Q: What does PET-OMat-S (machine-learned potential) give for AlBP2 in P3m1 ((0001) biaxial strain, ε = +2%)?
A: The atomic volume is 16.6 Å3/atom.

Task: estimate the PBEsol result for MnFeNi2 in Pmmm ((001) biaxial strain, ε = -1.2%).
Answer: atomic volume 10.6 Å3/atom

Task: estimate the PET-OMat-S (machine-learned potential) result for Ge3Sn3C2 in R3m.
Answer: atomic volume 20.5 Å3/atom

Task: estimate the PET-MAD-S 1.6+D3(BJ) (machine-learned potential) result for AlB5N5P in Cm.
Answer: atomic volume 11.6 Å3/atom

In the lab, TaC (Fm-3m) shows a volume of 11.04 Å³/atom (diffraction).
Task: estimate the MACE-MPA-0 (machine-learned potential) result for tantalum carbide (TaC) in F-43m.
Answer: atomic volume 13.8 Å3/atom

Task: estimate the PBE result for HfTaAlC in P-3m1 (P-3m1-type order, 17% pairs of dissimilar atoms).
Answer: atomic volume 15.5 Å3/atom

Experimentally, unstrained HgTe (F-43m) has a volume of 33.85 Å³/atom (diffraction).
Task: estimate the SevenNet-0 (machine-learned potential) result for mercury telluride (HgTe) in P3_221 ((0001) biaxial strain, ε = +1%).
Answer: atomic volume 33.5 Å3/atom

Q: What does optB88-vdW give for gallium antimonide (GaSb) in I4mm (pressure: 1.5 GPa)?
A: The atomic volume is 26.3 Å3/atom.